According to GGA-PBEsol, Y2AlSi2 (Immm) has a lattice constant a of 4.051 Å, a lattice constant b of 5.652 Å, a lattice constant c of 8.661 Å, a density of 4.370 g/cm³, a mean distance to the nearest neighbour of 2.663 Å and a shortest distance between two atoms of 2.385 Å. Experimentally, Y2AlSi2 (Immm) has a = 4.05, b = 5.748, c = 8.663 Å (single crystal, single-crystal X-ray diffraction, on the paper's own axes).
According to r²SCAN, the point defect Sb$_{\mathrm{Si}}$ (next to 4 Si) in Si$_{3}$C (P$\bar{4}$m2) (3.33% Sb doping) has a lattice constant a of 3.450 Å, a lattice constant c of 5.012 Å, a mean distance from the doped site to its 4 nearest neighbours of 2.466 Å and a change in volume per atom of 1.565 %.
At the GGA-PBE level, hcp Cu shows a lattice constant a of 2.577 Å, a lattice constant c of 4.205 Å, a density of 8.723 g/cm³, a mean distance to the nearest neighbour of 2.576 Å and a shortest distance between two atoms of 2.576 Å. Experimentally, Cu (Fm-3m) has a density of 8960 kg/m³ (at STP).
At the r²SCAN level, GaIn$_{2}$Te$_{3}$ (P$\bar{3}$m1) shows a lattice constant a of 4.322 Å and a lattice constant c of 10.63 Å.
At the GGA-PBEsol level, the point defect Sb$_{\mathrm{Se}}$ (site 1 of 3) in CuLa$_{3}$GeSe$_{7}$ (P6$_{3}$) (1/14 substitution) shows a lattice constant a of 10.71 Å, a lattice constant c of 6.131 Å, a mean distance from the doped site to its nearest neighbour of 2.503 Å and a change in volume per atom of 2.240 %.
According to GGA-PBE, PbYPSe (P4/mmm) has a lattice constant a of 4.181 Å, a lattice constant c of 5.955 Å, a density of 6.479 g/cm³, a mean distance to the nearest neighbour of 2.956 Å and a shortest distance between two atoms of 2.956 Å.
At the r²SCAN level, Al$_{2}$GaSrAs (P3m1) shows a lattice constant a of 4.236 Å and a lattice constant c of 7.534 Å.
According to PBE+D3(BJ), laitakarite (Bi$_{4}$Se$_{3}$) has a lattice constant a of 4.271 Å and a lattice constant c of 39.43 Å. Experimentally, it has a = 4.27, c = 40 Å (diffraction).
At the GGA-PBE level, Y$_{3}$BePS$_{4}$ (P$\bar{4}$3m) shows a lattice constant a of 5.872 Å.
At the GGA-PBEsol level, Sn$_{3}$GeSi$_{8}$ (Cm) shows a lattice constant a of 15.00 Å, a lattice constant b of 4.028 Å, a lattice constant c of 9.678 Å, a density of 3.859 g/cm³, a mean distance to the nearest neighbour of 2.420 Å and a β of the conventional cell of 106.0 °.
According to GGA-PBEsol, Pb substituting for Sc in AuScO2 (R-3m) (1 in 7) has a lattice constant a of 3.281 Å, a lattice constant c of 18.25 Å, a mean distance from the doped site to its 6 nearest neighbours of 2.438 Å and a change in volume per atom of 4.302 %.
At the PBE+D3(BJ) level, trigonal Se (P3221) shows a lattice constant a of 4.040 Å, a lattice constant c of 5.135 Å, a density of 5.420 g/cm³, a mean distance to the nearest neighbour of 2.445 Å and a mean distance from Se to its 2 nearest neighbours of 2.445 Å. In the lab, Se (P3221) shows a = 4.366, c = 4.954 Å (gray hexagonal) and a density of 4.79 g/cm³ (hexagonal (metallic)).
According to GGA-PBEsol, a thin film exposing the (010) face of Pt$_{3}$Sc$_{2}$Si$_{2}$ (with a thickness of about 13 Å) has a lattice constant a of 4.027 Å, a lattice constant b of 6.329 Å, a mean distance to the nearest neighbour of 2.523 Å and a height between the outermost atoms of 11.45 Å.
At the LDA level, ordered BiGa$_{0.5}$Al$_{0.5}$O$_{3}$ (R3) shows a lattice constant a of 5.389 Å and a lattice constant c of 13.29 Å.
According to PBE+D3(BJ), SnZrS$_{2}$Te$_{2}$ (P3m1) has a lattice constant a of 3.829 Å and a lattice constant c of 12.35 Å.
At the GGA-PBEsol level, vacancy-ordered double perovskite SnCs$_{2}$Cl$_{6}$ shows a lattice constant a of 10.35 Å, a density of 3.582 g/cm³, a mean distance to the nearest neighbour of 2.719 Å and a mean distance from Cl to its nearest neighbour of 2.451 Å. When SnCs2Cl6 (Fm-3m) is measured, a = 10.35 Å (K2PtCl6 type).
At the GGA-PBE level, ordered Cs$_{0.5}$Rb$_{0.5}$I (R$\bar{3}$m) shows a lattice constant a of 5.417 Å and a lattice constant c of 26.61 Å.
At the r²SCAN level, Pd6ZnPb (P4/mmm) shows a lattice constant a of 5.674 Å and a lattice constant c of 3.931 Å.
At the LDA level, Ni$_{5}$Zr (F$\bar{4}$3m) shows a lattice constant a of 6.539 Å. Experimentally, it has a = 6.72 Å.
At the GGA-PBEsol level, ordered PtNiGe$_{0.5}$Si$_{0.5}$ (P3m1) shows a lattice constant a of 3.906 Å, a lattice constant c of 6.225 Å, a density of 12.28 g/cm³, a mean distance to the nearest neighbour of 2.364 Å and a shortest distance between two atoms of 2.295 Å.
According to GGA-PBEsol, zinc blende CdTe (F$\bar{4}$3m) has a lattice constant a of 6.470 Å, a density of 5.887 g/cm³, a mean distance to the nearest neighbour of 2.801 Å and a mean distance from Cd to its 4 nearest neighbours of 2.801 Å. As measured, CdTe (F-43m) has a = 6.481 Å (zincblende, 300 K) and a density of 5.87 g/cm³ (cubic, 300 K).
According to r²SCAN, the point defect C$_{\mathrm{N}}$ (site 2 of 6) in AlSc$_{2}$Y$_{3}$N$_{6}$ (P3m1) (5.56% C doping) has a lattice constant a of 3.293 Å, a lattice constant c of 16.08 Å, a mean distance from the doped site to its 6 nearest neighbours of 2.431 Å and a change in volume per atom of 0.640 %.
According to r²SCAN, ordered Zr$_{0.5}$Ti$_{0.5}$C (R$\bar{3}$m) has a lattice constant a of 3.211 Å and a lattice constant c of 15.65 Å.
According to GGA-PBE, CaMgCuS3 (P-62m) has a lattice constant a of 6.331 Å, a lattice constant c of 7.293 Å, a density of 2.940 g/cm³, a mean distance to the nearest neighbour of 2.403 Å and a mean distance from Cu to its 3 nearest neighbours of 2.231 Å.
At the GGA-PBEsol level, the point defect Sc$_{\mathrm{Mo}}$ in MoBaO$_{3}$ (Cmmm) (with 25% scandium and +2% equibiaxial strain parallel to (110) in the ordered crystal's frame) shows a lattice constant a of 5.644 Å, a lattice constant b of 5.786 Å, a lattice constant c of 4.091 Å, a mean distance from the doped site to its 6 nearest neighbours of 2.091 Å and a change in volume per atom of 1.256 %.
At the GGA-PBEsol level, C54-TiSi$_{2}$ shows a lattice constant a of 4.767 Å, a lattice constant b of 8.186 Å and a lattice constant c of 8.514 Å. Experiment gives it a = 4.8, b = 8.268, c = 8.552 Å (diffraction, on the paper's own axes).
According to r²SCAN, ordered Sn$_{0.2}$Si$_{0.8}$C (I$\bar{4}$) has a lattice constant a of 7.083 Å and a lattice constant c of 4.496 Å.
At the GGA-PBE level, argutite (GeO$_{2}$) shows a lattice constant a of 4.486 Å, a lattice constant c of 2.908 Å, a density of 5.937 g/cm³, a mean distance to the nearest neighbour of 1.901 Å and a shortest distance between two atoms of 1.901 Å. Experiment gives GeO2 (P42/mnm) a = 4.396 Å (298 K, X-ray powder diffraction) and a density of 6.239 g/cm³ (α, tetragonal, 293 K).
At the PBE+D3(BJ) level, BiSbSeTe$_{2}$ (R3m) shows a lattice constant a of 4.244 Å and a lattice constant c of 29.49 Å.
At the GGA-PBEsol level, ordered Ge$_{0.75}$Si$_{0.25}$O$_{2}$ (C2/m) shows a lattice constant a of 8.739 Å, a lattice constant b of 5.690 Å and a lattice constant c of 4.385 Å.
At the GGA-PBE level, the point defect O$_{\mathrm{N}}$ (site 3 of 3) in Sc$_{5}$YN$_{6}$ (P$\bar{3}$m1) (16.7% O doping) shows a lattice constant a of 3.237 Å, a lattice constant c of 15.88 Å, a mean distance from the doped site to its 6 nearest neighbours of 2.324 Å and a change in volume per atom of -0.321 %.
According to GGA-PBEsol, Zr substituting for Ti (6-fold site) in Ti3C2Ge (P63/mmc) (1 in 24) has a lattice constant a of 3.077 Å, a lattice constant c of 17.77 Å, a mean distance from the doped site to its 6 nearest neighbours of 2.252 Å and a change in volume per atom of 1.215 %.